Simulation summary

Within PBEsol, CuMnSb [I-4m2] (+2% uniaxial strain along [110]) is found to have a computed energy band gap of 0.00 eV. Measurements on unstrained CuMnSb (F-43m) find a band gap of 0 eV (a metal, no gap).
Within PBE, Zr3Si3N8 [Pm] is found to have an atomic volume of 13.6 Å^3/atom.
Within PBEsol, HfSiC2 [R3m] (remark: doubtful) is found to have a hole effective mass m_h* harmonically averaged over directions of 1.258 m_0.
Zn4MgO5 [Cm] (under biaxial strain of -2.4% in the (100) plane) was studied in PBE, where its lattice parameter a equals 10.85 angstrom, its unit cell dimension b equals 3.198 angstrom, its lattice constant c equals 7.809 angstrom, its theoretical density equals 5.040 g cm⁻³, its average nearest-neighbor distance equals 1.979 angstrom and its shortest Zn–neighbor distance in the first coordination shell equals 1.984 angstrom.
A sheet of Bi4SeS5 was studied in PBE, where its average nearest-neighbor distance equals 2.631 angstrom, its z_max − z_min of the atomic positions equals 6.753 angstrom, its lattice parameter a equals 3.971 angstrom, its unit cell dimension b equals 14.83 angstrom and its mean first-shell distance at the Bi site equals 2.993 angstrom.
In2GeSiO7 [Cm] was studied in PBEsol, where its shortest Si–neighbor distance in the first coordination shell equals 1.611 angstrom and its longest Si–neighbour distance in the first coordination sphere equals 1.655 angstrom.
Within MACE-MPA-0 (machine-learned potential), NiCo2Ir [P4/mmm] (under an applied pressure of 4 GPa) (remark: without LO-TO splitting) is found to have a highest-frequency Γ mode without LO–TO splitting of 238 cm^-1.
Within PBE+D3(BJ), ScBiSe2Te [R3m] is found to have a theoretical density of 6.578 g cm⁻³, an average nearest-neighbor distance of 2.823 angstrom, a lattice parameter a of 4.040 angstrom, a lattice constant c of 28.90 angstrom and an average distance from the Sc site to its 6 nearest neighbors of 2.829 angstrom.
Within PBE+D3(BJ), AlB2As3 [P-6m2] is found to have an atomic volume of 17.5 Å^3/atom.
Within PBE0@PBE, ZnCdMg2O4 [P4mm] (ε_[110] = -0.8%, uniaxial) is found to have a computed E_g (direct) of 4.337 eV.
Within LAK, VNaP2S7 [C2] is found to have a net magnetization of 0.18 Bohr magnetons per atom.
A free-standing 2D crystal of SnPtHf2S8 was studied in HSE06, where its computed E_g (direct) equals 2.208 eV.
HfGeSn3S5Se5 [P3m1] was studied in PET-OMat-S+D3(BJ) (machine-learned potential) (remark: without LO-TO splitting), where its highest-frequency Γ mode without LO–TO splitting equals 342 cm^-1.
CaCO3 [Pnma] (+1.6% biaxial strain in the (001) plane) was studied in PBE (remark: doubtful), where its hole effective mass m_h* harmonically averaged over directions equals 2.931 m_0.
LuScO3 [P3m1] was studied in PBEsol, where its atomic volume equals 11.7 Å^3/atom.
WSnS2Te2 [P3m1] was studied in PBEsol, where its N(E) within ~0.2 eV of E_F equals 0.555 states/eV per atom.
Within PBEsol, Ga2RuMn [P4/mmm] is found to have an atomic volume of 13.2 Å^3/atom.
Within TPSS, a sheet of WMoS4 (+1.5% biaxial strain in its plane) is found to have an IP of 5.77 eV.
Sn8AuPd [C222] (ε_[010] = -0.8%, uniaxial) was studied in PBEsol, where its lattice parameter a equals 6.531 angstrom, its unit cell dimension b equals 11.49 angstrom, its lattice constant c equals 6.440 angstrom, its theoretical density equals 8.614 g cm⁻³, its average nearest-neighbor distance equals 2.795 angstrom and its shortest Pd–neighbor distance in the first coordination shell equals 2.788 angstrom.
tetragonal ZrO2 (under biaxial strain of -1.6% in the (001) plane) was studied in PBEsol, where its out-of-plane strain ε_⊥ for the (001) orientation equals 0.751 %.
Within LDA, In3AlSc2N6 [C2/m] ([100], [010] shear strain component = +2.25%) (remark: doubtful) is found to have an electron band mass of 0.24 m_0.
Within MACE-MPA-0 (machine-learned potential), ZrBa2GeO6 [Amm2] (fixed Pb2ZrGeO6 cell) is found to have a bulk elastic modulus of 90 GPa.
ZnMgO2 [Pc] was studied in LDA, where its computed energy band gap equals 1.92 eV. In experiments on ZnMgO2 (alloy, P63mc), the band gap is 4.5 eV (film).
Within LDA, AgIrMoW [Pmm2] is found to have a lattice parameter a of 2.738 angstrom, a unit cell dimension b of 4.445 angstrom, a lattice constant c of 4.890 angstrom, a theoretical density of 16.18 g cm⁻³, an average nearest-neighbor distance of 2.736 angstrom and a shortest Mo–neighbor distance in the first coordination shell of 2.734 angstrom.